Calculated properties

Experiment gives Li2O2 (P63/mmc) a volume of 8.47 Å³/atom (diffraction). With r²SCAN, we obtain for lithium peroxide (Li2O2) (space group R3m) a volume of 9.1 Å³ per atom.
With Boltzmann equation in r2SCAN, we obtain for GaAl2N3 (space group I-4m2) (temperature: 300) a mean lattice thermal conductivity in r2SCAN at 300 K of 128.0 W/(m K), a lattice thermal conductivity in its worst direction at 300 K by the Boltzmann equation in r2SCAN of 82.00 W/(m K), a ratio of the best direction's lattice thermal conductivity to the worst's at 300 K by the Boltzmann equation in r2SCAN of 1.84, a mean width of the phonons, as a share of their frequency, at 300 K by the Boltzmann equation in r2SCAN of 0.25 % and a share of the lattice thermal conductivity that is tunnelling between modes at 300 K by the Boltzmann equation in r2SCAN of 0.12 %.
Calculations on calcite-type iron borate (temperature: 300) with Boltzmann equation in PET-OMat, on a structure that the potential relaxed and DFT didn't yield a mean width of the phonons, as a share of their frequency, at 300 K by the Boltzmann equation in a learned potential of 0.99 %, a share of the lattice thermal conductivity that is tunnelling between modes at 300 K by the Boltzmann equation in a learned potential of 2.30 %, a share of the heat-carrying phonons' scattering that is by four-phonon collisions at 300 K by the Boltzmann equation in a learned potential of 4.2 % and a free path beyond which half of the heat is carried at 300 K by the Boltzmann equation in a learned potential of 29.5 nm.
Calculations on Co4Cr2O9 (space group P-3c1) with r²SCAN yield a lead of parallel spins over the best other order of -78 meV per magnetic atom.
With r²SCAN, we obtain for Sn4WO11 (space group P2_1/c) a formation energy of -1.95 eV per atom.
Calculations on LiLuPt2Be8 (space group R3m) with r²SCAN yield a magnetic moment of 0.00 μB per atom.
With Boltzmann equation in r2SCAN+rVV10, with Si's mass set to 118.7, we obtain for ordered Sn0.375Ge0.5Si0.125 (space group C2) (temperature: 300, mass of: Si, mass: 118.7) a share of the lattice thermal conductivity that is tunnelling between modes at 300 K by the Boltzmann equation in r2SCAN, with one element's mass changed of 0.89 %, a share of the heat-carrying phonons' scattering that is by four-phonon collisions at 300 K by the Boltzmann equation in r2SCAN, with one element's mass changed of 11.2 %, a free path beyond which half of the heat is carried at 300 K by the Boltzmann equation in r2SCAN, with one element's mass changed of 442.9 nm, a lattice thermal conductivity along a at 300 K by the Boltzmann equation in r2SCAN, with one element's mass changed of 25.94 W/(m K), a lattice thermal conductivity along b at 300 K by the Boltzmann equation in r2SCAN, with one element's mass changed of 24.60 W/(m K) and a lattice thermal conductivity along c at 300 K by the Boltzmann equation in r2SCAN, with one element's mass changed of 25.21 W/(m K).
Calculations on NdTiNbO6 (space group Pna2_1) with r2SCANh (remark: 4f moments left out) yield a magnetic moment of 0.00 μB per atom.
Calculations on AgMg2AlTe4 (space group I-42m) with HSE06 yield a magnetic moment of 0.00 μB per atom.
Calculations on BaNi12 (space group P4/mmm) (element: Ba) with a learned potential, harmonic, on a structure that the potential relaxed and DFT didn't yield a lowest optical phonon at Γ (negative if imaginary) by a learned potential of -25 cm⁻¹, a highest phonon at Γ without the LO shift by a learned potential of 303 cm⁻¹, a lowest phonon among the waves that double the cell (negative if imaginary) by a learned potential of -40 cm⁻¹, a most imaginary phonon (negative, or 0 if there is none) by a learned potential of -40 cm⁻¹ and a top of the phonon spectrum by a learned potential of 303 cm⁻¹.
With r2SCAN+U, we obtain for Ni4O3(O2) (space group R-3m) a bulk modulus of 202 GPa.
Calculations on K15NaNi8O16 (space group Cm) with r2SCAN+U yield a calculated band gap of 2.58 eV.
Calculations on TiTa3 (space group C2/m) with r²SCAN yield a magnetic moment of 0.00 μB per atom.
With r²SCAN, we obtain for K2IrVO6 (space group Fm-3m) a shear modulus of 118 GPa and a Young's modulus of 294 GPa.
With r²SCAN, we obtain for Tl2HgInO4 (space group P4/mmm) a least plasma energy over polarisations of 5.14 eV, a ratio of the second-greatest to the greatest of the three principal plasma energies of 0.99, a share of sunlight that a flat surface absorbs of 44 %, a transmittance of daylight through a film 10 nm thick of 89 %, a plasmonic quality −ε1/ε2 at 633 nm of 0.99 and a reflectance at 633 nm of 43 %.
With HSE06, we obtain for Ba2Mg3CdAs4 (space group C222) (carriers: both) a least vertical distance from the electrons' band to the next, near its edge, in HSE06, up to 5 eV of 0.03 eV, a hole mass in HSE06, in the lightest direction of 0.16 mₑ, a hole mass in HSE06, in the heaviest direction of 1.52 mₑ, an assured density-of-states mass of the holes in HSE06 of 0.62 mₑ, a complexity factor of the holes in HSE06 of 2.0 and an assured complexity factor of the holes in HSE06 of 2.0.
Calculations on MnAg3 (space group P4/nmm) with r²SCAN yield a bulk modulus of 97 GPa.
Calculations on Pd3Te4 (space group Fd-3m) (non-spin-polarized) with r²SCAN yield a volume of 25.4 Å³ per atom.
With optB86b-vdW, we obtain for Li2Ag2ScTe4 (space group P-3m1) a calculated band gap of 0.00 eV.
Calculations on In5Ta5O4(CN2)F20 (space group P4/nmm) (gap: HSE06, wavelength: 589, thickness: 500) with r2SCAN with independent particles and HSE06's gap, where absorption reaches 1 per μm yield a photon energy at which absorption reaches 1 per μm of 3.96 eV.
With r²SCAN, we obtain for SrCaNi2H6 (space group Fm-3m) a density of 4.54 g/cm³, an energy above competing phases of 23 meV/atom, a cohesive energy of 3.20 eV/atom and a states at Fermi level of 0.19 per eV per atom.
With r2SCAN+rVV10, we obtain for In2ZrS5 (space group P-3m1) a volume of 22.7 Å³ per atom.
With PBEsol, we obtain for Li3NiIr5Zn (space group Cm) a bulk modulus of 193 GPa.
Calculations on Nb6SiSb (space group Pm-3) with r²SCAN yield a volume of 17.5 Å³ per atom.